Calculated properties

SnClI [Pnma] by G0W0+BSE -> 589 nm refractive index with excitonic contributions included 2.768
tetragonal BeHg3S4 (beryllium mercury sulfide) [No. 121] by HSE06 hybrid DFT -> calculated direct band gap 1.387 eV
fluorite-type PtIn2, uniaxial [110] strain of +2.25% by WC+SOC -> DOS near E_F (about ±0.2 eV) 0.392 states/eV per atom, average electron speed at the Fermi level 10.73 10⁵ m/s
monoclinic La2Ag2O5 (lanthanum silver oxide) [No. 12], pressurized to 8 GPa by r2SCAN meta-GGA -> lowest zone-centre optic mode frequency (negative when imaginary) 69.54 1/cm
cubic Cu7Si (copper silicide) [No. 225] by r2SCAN-L -> calculated E_gap 0.00 eV
monoclinic ordered Cd0.25Hg0.25Zn0.5S [No. 8] by DD-r2SCANH -> calculated E_gap 2.37 eV
ZrGeO4 [C2221] by rigid-ion Morse (force field) -> lowest zone-centre optic mode frequency (negative when imaginary) 33.20 1/cm
hexagonal ZrNi2Cu3 intermetallic [No. 191] by GGA-PBEsol -> elastic constant C33 303.5 GPa, elastic constant C44 63.08 GPa, isotropically averaged Drude plasma energy 4.166 eV, ω_p (basal plane) 3.351 eV, free-carrier plasma energy in the c direction 5.442 eV, (ρλ)_avg over directions 12.51 10⁻¹⁶ Ω m²
monoclinic BaAu2As2 (barium gold arsenide) [No. 11] by HSE03+SOC -> calculated E_gap 0.00 eV
delafossite CuAlO2 [No. 166], -2% equibiaxial strain in (11-20) by r2SCAN meta-GGA (remark: without LO-TO splitting) -> highest Γ-point phonon frequency 822 1/cm; vs measured: unstrained CuAlO2 (rhombohedral delafossite, R-3m): highest zone-centre phonon = 767.2 cm⁻¹ (Raman spectroscopy)
orthorhombic Sc2NiZn intermetallic [No. 38] by GGA-PBEsol -> lowest zone-centre optic mode frequency (negative when imaginary) 134.3 1/cm
orthorhombic NbRuIrCu intermetallic [No. 47] by GGA-PBEsol -> ΔH_f -0.22 eV atom⁻¹